D019 yttrium trialuminide
functional: MS2
lattice constant a: 6.284 Å
lattice constant c: 4.545 Å
experiment: a = 6.276, c = 4.582 Å